BiSI (I4_1md, No. 109) by HSE06 -> calculated minimum direct energy gap 2.76 eV; vs lab value: BiSI (Pnma): smallest direct gap = 1.63 eV (room-temperature photoluminescence peak)